r²SCAN+rVV10 gives Rb2TaBr4F2 in C2/m a highest magnetic moment on any atom of 0.33 Bohr magnetons, a J_s of 0.00 T and an energy by which FM order is favored over the best competing order of -7 meV per magnetic atom.

r²SCAN+U predicts that CrVO4-type iron vanadate has a highest magnetic moment on any atom of 3.99 Bohr magnetons, a J_s of 0.00 T and an energy by which FM order is favored over the best competing order of -23 meV per magnetic atom. In experiments on FeVO4 (P-1), the ordered moment is 4.51 μB (for Fe, the largest of three sites, along the ellipse's major axis, at 2 K, by neutron diffraction).

r2SCAN meta-GGA predicts that rhombohedral CrRu3Si3Te in R3, #146 has a highest magnetic moment on any atom of 2.94 Bohr magnetons, a J_s of 0.00 T, an unsigned degree of spin polarisation at E_F of 0.0 % and an energy by which FM order is favored over the best competing order of -18 meV per magnetic atom.

r²SCAN+U gives Fe2CrO3F3 in P-1 (remark: the magnetic order is undecided) a highest magnetic moment on any atom of 4.01 Bohr magnetons, a J_s of 0.00 T and an energy by which FM order is favored over the best competing order of -101.9 meV per magnetic atom.

r²SCAN+U gives hexagonal CsLaFeO3 in P63/mmc, #194 a highest magnetic moment on any atom of 3.24 Bohr magnetons, a J_s of 0.00 T and an energy by which FM order is favored over the best competing order of -5 meV per magnetic atom.

r²SCAN+rVV10 gives tetragonal Li3Fe5S8 in I-4, #82 (remark: the magnetic order is undecided) a highest magnetic moment on any atom of 3.43 Bohr magnetons, a J_s of 0.11 T and an energy by which FM order is favored over the best competing order of -332 meV per magnetic atom.

r2SCAN meta-GGA predicts that GdAgF4 in I41/amd (remark: the magnetic order is undecided) has a highest magnetic moment on any atom of 6.88 Bohr magnetons, a J_s of 0.93 T and an energy by which FM order is favored over the best competing order of 0.0 meV per magnetic atom.

GGA-PBE predicts that monoclinic Cs2K4Fe2O5 in C2/m, #12 has a highest magnetic moment on any atom of 2.89 Bohr magnetons, a J_s of 0.00 T and an energy by which FM order is favored over the best competing order of -156 meV per magnetic atom.

r2SCAN meta-GGA predicts that tetragonal Ba2ScRuO6 in I4/mmm, #139 has a highest magnetic moment on any atom of 1.46 Bohr magnetons, a J_s of 0.00 T and an energy by which FM order is favored over the best competing order of -92 meV per magnetic atom. Experiment gives Ba2ScRuO6 (Fm-3m) an ordered moment of 2.04 μB (for Ru, 3 K, neutron powder diffraction).

GGA-PBE predicts that NaLiCoF4 in Cmcm has a highest magnetic moment on any atom of 2.51 Bohr magnetons, a J_s of 0.00 T and an energy by which FM order is favored over the best competing order of -1 meV per magnetic atom.

PBE+U predicts that monoclinic SrCoF5 in C2/c, #15 has a highest magnetic moment on any atom of 3.01 Bohr magnetons, a J_s of 0.00 T and an energy by which FM order is favored over the best competing order of -41 meV per magnetic atom.

r²SCAN+rVV10 predicts that orthorhombic Li5Fe2N4 in I222, #23 has a highest magnetic moment on any atom of 2.89 Bohr magnetons and a J_s of 0.00 T.

r2SCAN meta-GGA gives hexagonal TiNiGe in P63/mmc, #194 a highest magnetic moment on any atom of 0.44 Bohr magnetons, a J_s of 0.20 T, an unsigned degree of spin polarisation at E_F of 20 % and an energy by which FM order is favored over the best competing order of 4.8 meV per magnetic atom.

r²SCAN+U gives monoclinic LiMgVF7 in C2, #5 (remark: the magnetic order is undecided) a highest magnetic moment on any atom of 0.76 Bohr magnetons, a J_s of 0.11 T and an energy by which FM order is favored over the best competing order of 0.0 meV per magnetic atom.

r2SCAN meta-GGA predicts that tetragonal NiFe2WN4 in I-42m, #121 has a highest magnetic moment on any atom of 3.13 Bohr magnetons, a J_s of 0.00 T, an unsigned degree of spin polarisation at E_F of 0.0 % and an energy by which FM order is favored over the best competing order of -144 meV per magnetic atom.

r²SCAN+U predicts that monoclinic KVSi2O6 in C2/c, #15 has a highest magnetic moment on any atom of 1.57 Bohr magnetons, a J_s of 0.20 T and an energy by which FM order is favored over the best competing order of 1 meV per magnetic atom.